Simulation summary

| crystal | symmetry | case | theory | remark | result | measured |
|---|---|---|---|---|---|---|
| YGaInN3 | Cc | - | GGA-PBE | - | static dielectric constant ε_0 13.3 | - |
| NbS2Cl2 | C2/m | - | PBE+D3(BJ) | - | average volume per atom 21.1 Å3/atom | volume = 21.75 Å³/atom (diffraction) |
| monoclinic ZrSSe | Cm, no. 8 | freestanding sheet, 1 ML | r²SCANh | - | calculated lowest direct band-gap energy E_dir 1.648 eV | - |
| tetragonal YCoGa5 | P4/mmm, no. 123 | neutral Co vacancy (V_Co), 28-site supercell, all Δμ = 0 relative to the elemental phases | r²SCAN | doubtful: it includes the strain energy of another functional's geometry | energy of formation 1.74 eV | - |
| HfNi2Si2 | I4/mmm | Nb substituting for Hf, 1 in 5 | DFT-LDA | - | density of states N(E) averaged over approximately E_F ± 0.4 eV 0.534 states/eV per atom | - |
| rhombohedral PdNi4 | R-3m, no. 166 | - | MACE-MPA-0 (machine-learned potential) | - | arithmetic mean of the Voigt and Reuss shear moduli 87.62 GPa; Young's modulus (Voigt–Reuss–Hill average) 229.8 GPa; single-crystal elastic constant C11 342.4 GPa; single-crystal elastic constant C12 150.8 GPa; single-crystal elastic constant C13 121.5 GPa; single-crystal elastic constant C33 354.8 GPa | - |
| orthorhombic AgCuAs2S2(100) surface | Pmn2_1, no. 31 | 7.8 Å slab | GGA-PBE | - | average nearest-neighbour interatomic distance 2.297 angstrom; height difference between the highest and lowest nuclei in the film 6.357 angstrom; shortest interatomic distance d_min 2.219 angstrom | - |
| orthorhombic Ca2BiNbO6 | Amm2, no. 38 | La replacing Ca (La_Ca), substitution level 1/8 | GGA-PBEsol | - | net spin magnetic moment per cell 1 μB; maximum local spin moment 0.072 μB | - |
| monoclinic GaAl5As6 | C2/m, no. 12 | neutral Ga on the Al site (Ga_Al) (site 2 of 3), 36 atoms/cell | GGA-PBE | - | density of states N(E) averaged over approximately E_F ± 0.4 eV 0.295 states/eV per atom | - |
| GaAlO3 | R32 | - | GGA-PBE | - | static dielectric constant ε_0 13.6 | - |
| rhombohedral GaAlPSb | R3m, no. 160 | neutral Ga on the Al site (Ga_Al), 28-site supercell, all Δμ = 0 relative to the elemental phases | GGA-PBE | - | energy of formation 0.32 eV | - |
| monoclinic CdZnO2(010) surface | Cm, no. 8 | 6.8 Å slab | GGA-PBE | - | surface energy per unit area 0.71 J/m^2 | - |
| monoclinic SrCrO4 | P2_1/c, no. 14 | - | GGA-PBE | doubtful: it includes the strain energy of another functional's geometry | formation enthalpy -2.38 eV/atom | formation enthalpy = -1435 kJ/mol (monoclinic) |
| wurtzite AlP(11-20) surface | P6_3mc, no. 186 | 7.7 Å slab | GGA-PBEsol | - | calculated E_g 1.80 eV | bulk AlP (F-43m): band gap = 2.45 eV (300 K, indirect absorption edge) |
| cubic VNiSi | F-43m, no. 216 | neutral vanadium vacancy (Vac_V), 24 atoms/cell | GGA-PBE | - | density of states N(E) averaged over approximately E_F ± 0.4 eV 0.654 states/eV per atom; spin polarization P close to the Fermi level 36.71 %; net spin magnetic moment per cell 2.179 μB; maximum local spin moment 0.315 μB | - |
| rhombohedral InGaAl2O6 | R3, no. 146 | Pb replacing Al (Pb_Al) (site 2 of 2), substitution level 1/8 | GGA-PBE | - | length of lattice vector a 5.164 angstrom; cell parameter along the c axis 13.63 angstrom; mean dopant-site bond length (CN = 6) 2.295 angstrom; ΔV_atom/V_atom 3.649 % | - |
| hexagonal CdS | - | - | Stillinger-Weber (force field) | - | arithmetic mean of the Voigt and Reuss shear moduli 41.73 GPa; Young's modulus (Voigt–Reuss–Hill average) 102.0 GPa; single-crystal elastic constant C11 118.8 GPa; single-crystal elastic constant C12 34.39 GPa; single-crystal elastic constant C13 30.02 GPa; single-crystal elastic constant C33 123.2 GPa | shear modulus = 15 GPa (hexagonal, 293 K, polycrystal average from single-crystal data), Young's modulus = 42 GPa (hexagonal, 293 K, polycrystal average from single-crystal data), C11 = 84.31 GPa (hexagonal, single crystal, 298 K), C12 = 52.08 GPa (hexagonal, single crystal, 298 K), C13 = 46.16 GPa (hexagonal, single crystal, 298 K), C33 = 91.83 GPa (hexagonal, single crystal, 298 K) |
| trigonal GeSi4C(11-20) surface | P3m1, no. 156 | 5.5 Å slab | r²SCAN | - | WF 4.99 eV | - |
| Si5C | - | (11-20) thin film, parent-cubic {110} orientation, with a thickness of about 7 Å | GGA-PBE | - | length of lattice vector a 6.267 angstrom; lattice constant b 9.025 angstrom; average nearest-neighbour interatomic distance 2.109 angstrom; z_max − z_min of the atomic positions 6.470 angstrom | - |
| Ga4SeS3 | Cm | sheet, 3 layers | r²SCAN+rVV10 | - | m_e* 0.25 m_0 | - |
| β-Ge3N4(0001) surface | - | 4.6 Å slab | GGA-PBE | - | electron affinity χ 5.82 eV | - |
| orthorhombic WReCo2P2(100) surface | Pmn2_1, no. 31 | 7.6 Å slab | GGA-PBE | - | calculated E_g 0.00 eV | - |
| monoclinic Cr2VAs2I2(001) surface | C2/m, no. 12 | 18.4 Å slab | GGA-PBEsol | - | average nearest-neighbour interatomic distance 2.548 angstrom; height difference between the highest and lowest nuclei in the film 15.95 angstrom; shortest interatomic distance d_min 2.441 angstrom | - |
| hydrophilite (CaCl2) | - | S replacing Cl (S_Cl), 6.25% S doping | GGA-PBEsol | - | net spin magnetic moment per cell 0.999 μB; maximum local spin moment 0.503 μB | - |
| trigonal NaCu4S3O | P3m1, no. 156 | - | WC | - | density of states N(E) averaged over approximately E_F ± 0.4 eV 0.288 states/eV per atom | - |
| trigonal InGa2As3 | P3m1, no. 156 | neutral Cu interstitial defect (Cu_i), 24 atoms/cell | PW91 | - | calculated energy gap between occupied and unoccupied states 0.000 eV | - |
| α-BeCl2 | - | Se replacing Cl (Se_Cl), substitution level 1/20 | rVV10 | - | substitutional energy 2.97 eV | - |
| monoclinic SnSi7 | Pm, no. 6 | neutral Si vacancy (V_Si) (site 5 of 14), supercell of 32 atoms, under tin-rich conditions | GGA-PBE | - | energy of formation 2.00 eV | - |
| Co3Se4 | - | (001) thin film, slab thickness of about 11 Å | GGA-PBEsol | doubtful | magnetic moment 0.00 μB per atom | - |
| W | Im-3m | (111) surface, 7.3 Å film | GGA-PBEsol | - | average nearest-neighbour interatomic distance 2.585 angstrom; height difference between the highest and lowest nuclei in the film 5.879 angstrom; shortest interatomic distance d_min 2.516 angstrom | - |
| orthorhombic Cs6Cl5Br | Cmmm, no. 65 | neutral Cl vacancy (V_Cl) (site 1 of 3), 24 atoms/cell | PBE0 | doubtful | net spin magnetic moment per cell 0.000 μB; maximum local spin moment 0.000 μB | - |
| wurtzite-stannite Cu2CdGeS4 | - | Te replacing S (Te_S) (site 2 of 3), substitution level 1/16 | GGA-PBE | - | substitutional energy 0.86 eV | - |